Calculated properties

formula	symmetry	functional	bulk modulus [GPa]	measured
RbCoF3	Pm-3m	r2SCAN+U	81	bulk modulus 80 GPa (from the measured elastic constants of Rousseau et al. 1974)